Computed values

formula  symmetry  theory  volume at 300 K with vibrations by a learned potential [Å³ per atom]  measured
orthorhombic K3YB2O6  Pbcn  a learned potential, at 300 K with vibrations, on a structure that the potential relaxed and DFT didn't  14.64  -
Zr3V2Sn3B  P63/mcm  a learned potential, at 300 K with vibrations, on a structure that the potential relaxed and DFT didn't  18.03  -
DyRhBi  F-43m  a learned potential, at 300 K with vibrations, on a structure that the potential relaxed and DFT didn't  23.95  -
Li4MnZr2Br12  C2/m  a learned potential, at 300 K with vibrations, on a structure that the potential relaxed and DFT didn't  26.06  -
orthorhombic YPdSn  Pnma  a learned potential, at 300 K with vibrations, on a structure that the potential relaxed and DFT didn't  21.64  -
orthorhombic TaIrSi  Pnma  a learned potential, at 300 K with vibrations, on a structure that the potential relaxed and DFT didn't  14.65  volume 14.64 Å³/atom (diffraction)